DFT results

1. Y₃AsS₂ in R3̄m: r²SCAN net magnetization 0.0 Bohr magnetons per atom
2. Rb2CaMg(BO3)2 in P-3m1: HSE06 average volume per atom 13 Å^3/atom
3. double perovskite Ba₂CdWO₆: r²SCAN average volume per atom 15 Å^3/atom
4. K3Sc(BO3)2 in P-3m1: r²SCAN average volume per atom 14 Å^3/atom
5. CsLiBeCl4 in I-4: HSE06 computed band gap E_g 7.2 eV
6. beta-tellurium monoiodide in C2/m: r2SCAN, of the electrons alone Δn 0.932, refractive index n 3.278
7. TlInSiTe₄ in I4̄: r2SCAN with spin-orbit coupling VBM spin splitting (r2SCAN) 152 meV, conduction-band-edge spin splitting calculated with r²SCAN 4 meV, valley splitting energy at the top of the valence band with the r2SCAN meta-GGA 152 meV
8. SeO2 in Ama2: r2SCAN+D4 formation energy -0.7 eV atom⁻¹; vs observed: SeO2 (P42/mbc): formation enthalpy -225 kJ/mol, or -0.778 eV/atom (298 K, Kubaschewski thermochemical tables)
9. Ag₄ZnTeO₆ in P3₁12: HSE06 computed E_g^dir 1.17 eV, calculated density 6.98 g/cc, energy relative to competing phases 14 meV atom⁻¹
10. K₂NbO₃(OH) in P2₁: HSE06 computed band gap E_g 3.4 eV
11. YNiSb₂ in P4/nmm: r2SCAN+rVV10, for the best-conducting or the mean polarisation energy ħω_pl of the lowest plasma resonance (highest-conductivity or mean polarisation) 16.38 eV
12. ordered Mg₀.₅Cd₀.₅Br₂ in R3̄m: r²SCAN m*_DOS,e 0.38 m_0, effective electron mass m_n* in the direction of lowest mass 0.35 m_0, m*_e along the heaviest axis 0.52 m_0, interband spacing to the next-higher band at the electron band edge 1.79 eV, m*_DOS of holes (r2SCAN) 6.99 m_0, hole effective mass in the lightest direction 2.47 m_0
13. ordered PtIn₁.₅Ga₀.₅ in P4₂/mcm: r2SCAN+rVV10, for the best-conducting or the mean polarisation (remark: above a zero of ε1 at 2.68 eV that is too damped to count) energy ħω_pl of the lowest plasma resonance (highest-conductivity or mean polarisation) 13.59 eV
14. KAlGe in P4/nmm: r²SCAN average volume per atom 25 Å^3/atom
15. Mg₅Hg₃Sb in P6₃/mcm, wavelength: 300, thickness: 10: PBEsol, from the optical spectrum ħω_p (Drude) 4.89 eV
16. tin disulfide (SnS₂) in C2/m: a calculation of effective masses (r2SCAN on HSE06+D3's structure, without spin-orbit coupling) hole effective mass in the lightest direction 0.52 m_0, energy separation between the highest and second-highest valence bands at the VBM k-point 0.70 eV, minimum CB to CB+1 separation ΔE_min around the CBM 0.74 eV, smallest energy separation to the next band among states near the valence band maximum 0.36 eV, magnitude of the exchange splitting of the conduction band edge 0.00 eV, energy separation between the VBM and the opposite-spin valence band edge 0.00 eV
17. La₂RuAl₃ in R3̄m: GGA-PBE formation energy -0.5 eV atom⁻¹
18. MgPd₂Sn in Cmcm: r²SCAN formation energy -0.6 eV atom⁻¹
19. Cs₃AuTe₂ in R3̄c: r²SCAN formation energy -1.1 eV atom⁻¹
20. TiP-type zirconium monoarsenide: GGA-PBEsol formation energy -1.2 eV atom⁻¹
21. beta1-K₂ThF₆: r²SCAN net magnetization 0.0 Bohr magnetons per atom
22. Fe₃Rh in Fm3̄m: phonons alone in PBEsol, with the spins held in order, at 300 K ρ_ph(300 K) 7.36 uOhm cm, phonon-limited electron mean free path at 300 K 19.9 nm
23. lithium hexafluoroferrate (Li₃FeF₆) in R3: r2SCAN+U (remark: the magnetic order is undecided) net magnetization 0.0 Bohr magnetons per atom
24. SnP₂Se₆ in R3: an independent-particle absorption spectrum (r2SCAN, shifted to HSE06's gap) ε_∞ (IPA) 9.37, computed energy of the absorption threshold above the fundamental gap 0.27 eV